DFT results

sodium cadmium phosphate (I-4) (+3% isotropic strain within the (100) plane) was studied in GGA-PBEsol, where its V/N equals 16 Å³ per atom. As measured, unstrained NaCdPO4 (Pna21) has a volume of 12.71 Å³/atom (diffraction).